Q: What does PBEsol give for Li4BrCl3 in Pm-3m?
A: The calculated density is 2.585 g/cc, the mean distance to the closest neighbouring atom is 2.581 angstrom, the unit-cell parameter a is 5.161 angstrom, the mean separation ⟨d⟩ between chlorine and its 6 closest neighbors is 2.581 angstrom and the mean separation ⟨d⟩ between bromine and its 6 closest neighbors is 2.581 angstrom.

Task: estimate the r²SCAN+D3(BJ) result for AsP in R3m.
Answer: calculated density 4.692 g/cc, mean distance to the closest neighbouring atom 2.412 angstrom, mean separation ⟨d⟩ between arsenic and its 3 closest neighbors 2.412 angstrom and mean separation ⟨d⟩ between phosphorus and its 3 closest neighbors 2.412 angstrom

Task: estimate the PBE result for tetragonal strontium stannate.
Answer: calculated density 6.136 g/cc, mean distance to the closest neighbouring atom 2.189 angstrom, unit-cell parameter a 5.742 angstrom, cell parameter along the c axis 8.348 angstrom and mean separation ⟨d⟩ between tin and its 6 closest neighbors 2.083 angstrom
Experimentally, SrSnO3 (perovskite, Pnma) has a density of 6.434 g/cm³ (from unit-cell volume).

Task: estimate the PBE result for GaSc2AlB2N6 in Cm.
Answer: calculated density 3.846 g/cc, mean distance to the closest neighbouring atom 1.734 angstrom, unit-cell parameter a 10.60 angstrom, unit-cell edge length b 2.978 angstrom, cell parameter along the c axis 8.114 angstrom and interaxial angle β in the conventional cell 99.69 deg

Q: What does PBEsol give for KLi4TaO5 in P-1?
A: The calculated density is 4.579 g/cc, the mean distance to the closest neighbouring atom is 1.989 angstrom, the unit-cell parameter a is 5.783 angstrom, the unit-cell edge length b is 5.892 angstrom, the cell parameter along the c axis is 8.149 angstrom and the mean separation ⟨d⟩ between tantalum and its 5 closest neighbors is 1.971 angstrom.

Task: estimate the PBEsol result for Rb2Sn2O3 in R-3m.
Answer: calculated density 4.724 g/cc, mean distance to the closest neighbouring atom 2.340 angstrom, unit-cell parameter a 6.114 angstrom, cell parameter along the c axis 14.87 angstrom and mean separation ⟨d⟩ between rubidium and its 6 closest neighbors 3.050 angstrom
In experiments on Rb2Sn2O3 (R-3m), a = 6.086, c = 15.101 Å (diffraction).

Task: estimate the PBE result for ZrNbB4 in Pmmm.
Answer: calculated density 6.450 g/cc, mean distance to the closest neighbouring atom 2.028 angstrom, mean separation ⟨d⟩ between zirconium and its 12 closest neighbors 2.504 angstrom and mean separation ⟨d⟩ between niobium and its 12 closest neighbors 2.489 angstrom

Task: estimate the PBEsol result for Pt10TlInAsP in Pmm2.
Answer: calculated density 17.60 g/cc, mean distance to the closest neighbouring atom 2.548 angstrom, unit-cell parameter a 3.981 angstrom, unit-cell edge length b 7.063 angstrom, cell parameter along the c axis 7.971 angstrom and mean separation ⟨d⟩ between thallium and its 12 closest neighbors 2.873 angstrom

Q: What does PBEsol give for K4Na4AsPCl2 in Pm?
A: The calculated density is 2.042 g/cc, the mean distance to the closest neighbouring atom is 2.996 angstrom, the unit-cell parameter a is 8.060 angstrom, the unit-cell edge length b is 4.888 angstrom, the cell parameter along the c axis is 8.777 angstrom and the interaxial angle β in the conventional cell is 90.14 deg.

Task: estimate the PBEsol result for MgZnSi2N4 in Pc.
Answer: calculated density 4.005 g/cc, mean distance to the closest neighbouring atom 1.821 angstrom, unit-cell parameter a 5.015 angstrom, unit-cell edge length b 5.256 angstrom, cell parameter along the c axis 8.085 angstrom and interaxial angle β in the conventional cell 128.2 deg

Task: estimate the PBE result for Si2SeS3 in C2.
Answer: calculated density 2.642 g/cc, mean distance to the closest neighbouring atom 2.179 angstrom, unit-cell parameter a 10.42 angstrom, unit-cell edge length b 5.673 angstrom, cell parameter along the c axis 5.801 angstrom and interaxial angle β in the conventional cell 122.1 deg

Q: What does PBEsol give for Y8BiSb3S6 in P-6m2?
A: The calculated density is 5.120 g/cc, the mean distance to the closest neighbouring atom is 2.787 angstrom, the unit-cell parameter a is 8.349 angstrom, the cell parameter along the c axis is 7.938 angstrom, the mean separation ⟨d⟩ between antimony and its 6 closest neighbors is 3.133 angstrom and the mean separation ⟨d⟩ between bismuth and its 6 closest neighbors is 3.090 angstrom.

Task: estimate the PBEsol result for Li2Ga2AlSn in Cm.
Answer: calculated density 4.303 g/cc, mean distance to the closest neighbouring atom 2.655 angstrom, unit-cell parameter a 15.88 angstrom, unit-cell edge length b 4.366 angstrom, cell parameter along the c axis 7.548 angstrom and interaxial angle β in the conventional cell 118.1 deg

Q: What does PBEsol give for Ti6TaNbSi8 in Cmmm?
A: The calculated density is 5.608 g/cc, the mean distance to the closest neighbouring atom is 2.589 angstrom, the unit-cell parameter a is 7.129 angstrom, the unit-cell edge length b is 8.643 angstrom, the cell parameter along the c axis is 7.552 angstrom and the mean separation ⟨d⟩ between tantalum and its 12 closest neighbors is 2.766 angstrom.

Task: estimate the PBE result for HfZrS3O in Amm2.
Answer: calculated density 5.329 g/cc, mean distance to the closest neighbouring atom 2.328 angstrom, unit-cell parameter a 3.567 angstrom, unit-cell edge length b 8.700 angstrom, cell parameter along the c axis 7.670 angstrom and mean separation ⟨d⟩ between oxygen and its 3 closest neighbors 2.128 angstrom

Q: What does PBEsol give for La2Mg5Cd3 in C222?
A: The calculated density is 4.812 g/cc, the mean distance to the closest neighbouring atom is 2.949 angstrom, the unit-cell parameter a is 6.236 angstrom, the unit-cell edge length b is 12.94 angstrom, the cell parameter along the c axis is 6.301 angstrom and the mean separation ⟨d⟩ between cadmium and its 5 closest neighbors is 2.901 angstrom.

Q: What does PBE give for Cd8S4Te3Se in P3m1?
A: The calculated density is 5.123 g/cc, the mean distance to the closest neighbouring atom is 2.632 angstrom, the unit-cell parameter a is 8.796 angstrom, the cell parameter along the c axis is 7.204 angstrom, the mean separation ⟨d⟩ between selenium and its 4 closest neighbors is 2.677 angstrom and the mean separation ⟨d⟩ between tellurium and its 4 closest neighbors is 2.814 angstrom.

Q: What does PBEsol give for Si2GeO6 in C2?
A: The calculated density is 3.170 g/cc, the mean distance to the closest neighbouring atom is 1.639 angstrom, the unit-cell parameter a is 8.664 angstrom, the unit-cell edge length b is 4.933 angstrom, the cell parameter along the c axis is 5.511 angstrom and the interaxial angle β in the conventional cell is 90.66 deg.

Q: What does PBE give for Sn3SiGe2O12 in P2?
A: The calculated density is 4.120 g/cc, the mean distance to the closest neighbouring atom is 1.788 angstrom, the unit-cell parameter a is 6.019 angstrom, the unit-cell edge length b is 5.283 angstrom, the cell parameter along the c axis is 9.146 angstrom and the interaxial angle β in the conventional cell is 90.88 deg.

Q: What does PBEsol give for Al4AsP3 in P-43m?
A: The calculated density is 2.724 g/cc, the mean distance to the closest neighbouring atom is 2.383 angstrom, the unit-cell parameter a is 5.519 angstrom, the mean separation ⟨d⟩ between arsenic and its 4 closest neighbors is 2.432 angstrom and the mean separation ⟨d⟩ between phosphorus and its 4 closest neighbors is 2.376 angstrom.

Task: estimate the r²SCAN result for HfZr7C8 in C2/m.
Answer: calculated density 7.286 g/cc, mean distance to the closest neighbouring atom 2.345 angstrom, unit-cell parameter a 11.52 angstrom, unit-cell edge length b 6.652 angstrom, cell parameter along the c axis 5.762 angstrom and interaxial angle β in the conventional cell 109.5 deg

Q: What does PBE give for Cd2MgZnTe4 in I-4?
A: The calculated density is 5.037 g/cc, the mean distance to the closest neighbouring atom is 2.748 angstrom, the unit-cell parameter a is 6.480 angstrom, the cell parameter along the c axis is 12.95 angstrom, the mean separation ⟨d⟩ between zinc and its 4 closest neighbors is 2.689 angstrom and the mean separation ⟨d⟩ between magnesium and its 4 closest neighbors is 2.810 angstrom.

Task: estimate the PBEsol result for Ti3GeO8 in C2/m.
Answer: calculated density 4.698 g/cc, mean distance to the closest neighbouring atom 1.917 angstrom, unit-cell parameter a 9.101 angstrom, unit-cell edge length b 5.873 angstrom, cell parameter along the c axis 4.553 angstrom and interaxial angle β in the conventional cell 90.14 deg

Q: What does PBE give for HfTiO4 (hafnium titanate) in P4/nbm?
A: The calculated density is 7.601 g/cc, the mean distance to the closest neighbouring atom is 1.930 angstrom, the unit-cell parameter a is 5.090 angstrom, the cell parameter along the c axis is 4.897 angstrom and the mean separation ⟨d⟩ between titanium and its 4 closest neighbors is 1.877 angstrom.
In the lab, HfTiO4 (Pbcn) shows a density of 7.21 g/cm³.